DFT results

YPdAl (Pbcm) | DFT-r2SCAN | volume: 19.9 Å³/atom
Bi1 C1 La2 Mg1 (No. 123) | r²SCAN+rVV10 | volume: 25.2 Å³/atom
Ag9 Pd4 Sc11 (No. 65) | DFT-r2SCAN | volume: 19.2 Å³/atom
alpha-Cr<sub>2</sub>O<sub>3</sub> | r²SCAN+U | volume: 9.7 Å³/atom [lab value: volume = 9.64 Å³/atom (298 K, diffraction)]
Cu2 Ge1 Se4 Sr1 (No. 40) | DFT-r2SCAN | volume: 23.9 Å³/atom
Bi6 O16 Ti1 V2 (No. 5) | DFT-r2SCAN | volume: 14.5 Å³/atom
LiAcPt2Sn2 (P-3m1) | DFT-r2SCAN | volume: 22.5 Å³/atom
Cl3 F3 N3 P3 (No. 36) | r²SCAN+rVV10 | volume: 17.9 Å³/atom
Ce2 Pd1 Pt2 Sn3 Yb1 (No. 38) | DFT-r2SCAN | volume: 22.6 Å³/atom
Ba6AgSb2I3 (C2/m) | r²SCAN+rVV10 | volume: 43.5 Å³/atom
C<sub>18</sub>H<sub>28</sub>MnN<sub>6</sub>O<sub>2</sub>S<sub>2</sub> (No. 2) | r²SCAN+rVV10 | volume: 9.6 Å³/atom
Rb6KO4 (P63mc) | r²SCAN+rVV10 | volume: 23.5 Å³/atom
Br8 Ca1 Sn3 (No. 166) | r²SCAN+rVV10 | volume: 33.5 Å³/atom
Ir1 La6 N1 Pt2 (No. 14) | DFT-r2SCAN | volume: 27.1 Å³/atom
C2H3AgN3O4Re (P-1, No. 2) | r²SCAN+rVV10 | volume: 11.7 Å³/atom [lab value: volume = 12.30 Å³/atom (296 K, diffraction)]
Br6 In1 Rb1 Zn2 (No. 15) | r²SCAN+rVV10 | volume: 32.5 Å³/atom
Sr12MgGa6 (Im-3) | DFT-r2SCAN | volume: 39.1 Å³/atom
Be2 F8 Hg1 Tl2 (No. 166) | r²SCAN+rVV10 | volume: 13.8 Å³/atom
Ag1 As1 F1 La1 (No. 129) | DFT-r2SCAN | volume: 19.2 Å³/atom
B1 Br4 Rb1 (No. 31) | r²SCAN+rVV10 | volume: 32.3 Å³/atom
As2 Co2 O5 (No. 2) | r²SCAN+U | volume: 13.5 Å³/atom
As2 O8 Pb1 Th1 (No. 12) | DFT-r2SCAN | volume: 16.4 Å³/atom
Hf2 N6 Sc3 Y1 (No. 12) | DFT-r2SCAN | volume: 11.9 Å³/atom
Ni2PdSi (Cmcm) | DFT-r2SCAN | volume: 12.1 Å³/atom